| Formula | Space group | Case | Functional | Remark | Calculated Eg (direct) [eV] | experimental value |
|---|---|---|---|---|---|---|
| LaBO3 | #62 | at 3 GPa | PBE | - | 5.187 | - |
| ZnCd5SSe5 | #8 | +1.2% uniaxial strain along [010] | LAK | - | 1.499 | - |
| InScO3 | #155 | - | HSE06 | - | 4.540 | - |
| vacancy-ordered double perovskite TiCs2Cl6 | - | at 6 GPa | PBE0 | - | 4.247 | - |
| CdPbK2Cl6 | #123 | - | HSE06@PBE | - | 3.032 | - |
| delafossite AlCuO2 | #166 | - | HSE03+SOC | - | 3.784 | - |
| AlInO3 | #8 | - | HSE06@PBE | - | 3.726 | - |
| Ga3PAs2 | #119 | - | GW (G0W0@PBE) | - | 1.747 | - |
| Li4SbTaO6 | #5 | - | PBE0@PBE | - | 5.030 | - |
| zinc-blende CdS | F-43m | -1% biaxial strain in the (001) plane | HSE06 | - | 2.200 | unstrained CdS (sphalerite, F-43m): band gap 2.4 eV |
| Al3GaO6 | #148 | +2% biaxial strain in the (0001) plane, other dimensions held | HSE06@PBE | - | 6.172 | Al3GaO6 (alloy, R-3c): band gap 7.88 eV (film, XPS energy-loss onset) |
| Al2Ga3InN6 | #115 | - | LDA | - | 1.522 | - |
| WCdMgGeO6 | #146 | - | PBE | - | 1.901 | - |
| GaInO3 | #155 | - | HSE06 | - | 3.456 | GaInO3 (β-Ga2O3 type, C2/m): band gap 3.3 eV (approximate) |
| Hg3SSeTe | P3m1 | -0.8% biaxial strain in the (0001) plane | PBE0 | doubtful: the k-mesh, or the interpolation on it, may be too coarse | 0.675 | - |
| NbTaO5 | #6 | at 12 GPa | LDA | - | 3.245 | - |
| Mg3Al3InSc2O12 | #8 | - | HSEsol | - | 5.377 | - |
| La2Si2O7 | Fd-3m | -1.6% uniaxial strain along [001] | HSE06 | - | 5.504 | - |
| KHClF | #46 | - | mBJ | - | 8.997 | - |
| KCsTeCl6 | #216 | +2% uniaxial strain along [110] | r2SCAN | - | 3.058 | - |
| MgNaAs | #129 | -0.75% biaxial strain in the (001) plane | PBE0 | - | 2.466 | - |
| rutile GeO2 | #136 | - | HSE06@PBE | - | 3.456 | band gap 4.68 eV (rutile, 10 K, optical absorption) |
| GeZr2SiO8 | I-4 | - | PBE0@PBE | - | 7.111 | - |
| rock-salt ScN | Fm-3m | +3% uniaxial strain along [001] | r2SCAN | - | 1.263 | unstrained ScN (rock-salt, Fm-3m): smallest direct gap 2.1 eV |